How well do first-principles methods describe C6H7ClN2O2 (P-1)?

Volume: calculated: r2SCAN+rVV10 10.19 Å³/atom | expt.: 10.72 Å³/atom (170 K, diffraction)